Calculated properties

DFT-PBEsol gives NiPd2Pt3Sb6 [R-3] a volume of 19.9 Å³ per atom.
DFT-r2SCAN gives Ag2Au2CaSr [C2/m] a volume of 24.3 Å³ per atom.
DFT (LDA) gives Al3PdCa3Ge2 [P-62m] a volume of 19.3 Å³ per atom.
DFT-PBEsol predicts that CuAg2SbTe4 [I-42m] (-1% uniaxial strain along [100]) has a volume of 30.2 Å³ per atom.
MS-PBEl predicts that GaBP2 [P3m1] has a volume of 15.8 Å³ per atom.
PBEsol+D3 predicts that K4HClBr2 [P2/m] (+0.75% biaxial strain in the (001) plane) has a volume of 30.7 Å³ per atom.
HSE06+D3(BJ) gives AsSe2 [C2/m] a volume of 23.7 Å³ per atom.
DFT-HSE06 gives Mo4Ta [P-1] a volume of 15.9 Å³ per atom.
AM05 predicts that rhombohedral perovskite NbKO3 (+1.6% biaxial strain in the (11-20) plane) has a volume of 13.2 Å³ per atom. When unstrained NbKO3 (P4mm) is measured, the volume is 12.98 Å³/atom (diffraction).
DFT-PBEsol gives Rb2MgCl4 [I4/mmm] a volume of 28.3 Å³ per atom.
DFT-PBEsol predicts that In3Ga2As5 [Imm2] has a volume of 25.9 Å³ per atom.
DFT-r2SCAN predicts that Al2Rh6B [Fm-3m] has a volume of 13.2 Å³ per atom.
PET-OMAD-S (machine-learned potential) predicts that B2NP [Pmc21] has a volume of 8.6 Å³ per atom.
DFT-HSE06 predicts that Cu3Rh2Mo3 [P-4m2] has a volume of 13.7 Å³ per atom.
vdW-DF3-opt2 predicts that Bi2Ca2Ba3O2 [P-4m2] has a volume of 30.2 Å³ per atom.
r²SCAN+rVV10+SOC predicts that CdAu3 [Pm-3m] has a volume of 17.6 Å³ per atom. In the lab, CdAu3 (P4/mmm) shows a volume of 17.46 Å³/atom (diffraction).